1. BAlAs2 (No. 156): HSE03 (remark: doubtful: the step to a band edge, which was taken from another method's bands, may not hold here) calculated band gap 0.7 eV
2. AuTi3C (No. 221), at the lattice parameters of Ti3TlC: DFT-PBEsol density of states within about 0.2 eV of the Fermi level 0.531 states/eV per atom
3. BiSbSe3 (Cc), -2% biaxial strain in the (100) plane: PET-OMAD-S (machine-learned potential) (remark: doubtful: it relaxed to a cell whose proportions differ from the given one's by over 8%) energy relative to the unstrained cell 4.113 meV/atom, mean in-plane stress, positive in tension -1.266 GPa
4. MnSbS3 (No. 148): DFT-HSE06 calculated band gap 0.4 eV
5. Sb (elemental antimony) (No. 123): DFT (LDA) density of states within about 0.4 eV of the Fermi level 0.535 states/eV per atom
6. Fe5Si3 (P63/mcm), +2% biaxial strain in the (0001) plane, other dimensions held: PW91 calculated band gap 0.0 eV; vs experimental value: unstrained Fe5Si3 (P63/mcm): band gap = 0 eV (metallic, no gap)
7. ZrGeO4 (zirconium orthogermanate) (No. 115): rigid-ion Morse (force field) (remark: without LO-TO splitting) highest zone-center phonon frequency 1000 cm-1; vs experimental value: ZrGeO4 (I41/a): highest zone-centre phonon = 802 cm⁻¹ (powder, Raman spectroscopy)
8. ZnSn3O4 (No. 38): PBE+D3(BJ) lattice constant a 3.970 Å, lattice constant b 7.455 Å, lattice constant c 9.421 Å, density 5.784 g/cm³, mean distance to the nearest neighbour 2.114 Å
9. Co2ReCrP2 (No. 31): PET-OMat-S (machine-learned potential) (remark: without LO-TO splitting) highest zone-center phonon frequency 442 cm-1
10. Zn5Ce (No. 191): DFT-PBEsol volume 17 Å³/atom; vs experimental value: volume = 18.21 Å³/atom (diffraction)
11. La2LuFeO6 (P4/mmm), at 5 GPa: DFT-HSE06 calculated band gap 0.0 eV
12. AuCs2F4 (No. 139), +2.4% (001) biaxial strain: DFT-PBEsol volume 22 Å³/atom
13. HfTiCN (No. 160): AM05 density of states within about 0.2 eV of the Fermi level 0.297 states/eV per atom, mean Fermi velocity 6.679 10⁵ m/s
14. CSi11 (No. 156): DFT-PBEsol shear modulus (Hill average) 58.79 GPa, Young's modulus (Hill average) 147.2 GPa, elastic constant C11 171.1 GPa, elastic constant C12 61.64 GPa, elastic constant C13 51.16 GPa, elastic constant C33 222.6 GPa
15. Cs3Sb (Fm-3m), at 2 GPa: DFT (LDA) lowest optical phonon at the zone centre (negative if imaginary) 61.38 cm⁻¹, birefringence (extraordinary less ordinary index) 0.000
16. LuTaO4 (lutetium orthotantalate) (No. 115), 15 GPa: DFT-PBE volume 11 Å³/atom; vs experimental value: LuTaO4 (P2/c) at ambient pressure: volume = 11.92 Å³/atom (diffraction)
17. Ge2VSbS5 (No. 156): DFT (LDA) largest spin moment on one atom 1.917 μB
18. PdPtRb4 (No. 166): DFT-PBE hole mass (harmonic mean over directions) 1.614 m_e
19. NiPtRu6 (No. 187): BLYP (remark: doubtful: it includes the strain energy of another functional's geometry) formation energy 0.2 eV/atom
20. Ga3AlN4 (Cm): DFT-PBEsol calculated band gap 2.4 eV; vs experimental value: Ga3AlN4 (alloy, P63mc): band gap = 3.95 eV (film, 106 nm, 300 K, spectroscopic ellipsometry)
21. Ge2N2O (No. 36), [010] axis strained uniaxially by +2%: DFT-PBEsol lattice constant a 9.333 Å, lattice constant b 5.911 Å, lattice constant c 5.139 Å, density 4.434 g/cm³, mean distance to the nearest neighbour 1.804 Å, shortest distance from N to its first shell of neighbours 1.838 Å; vs experimental value: Ge2N2O (Cmc21): a = 9.312, b = 5.755, c = 5.105 Å (time-of-flight neutron diffraction, on the paper's own axes)
22. InB2As3 (Fmm2): DFT-r2SCAN (remark: doubtful) density of states within about 0.2 eV of the Fermi level 0.080 states/eV per atom
23. Mn3CrNaO8 (No. 2): DFT-PBEsol formation energy -1.9 eV/atom
24. galena (PbS) (Fm-3m): optB88-vdW hole mass (harmonic mean over directions) 0.157 m_e, highest zone-centre vibration of the computed cell 207.6 cm⁻¹; vs experimental value: hole mass = 0.1 m_e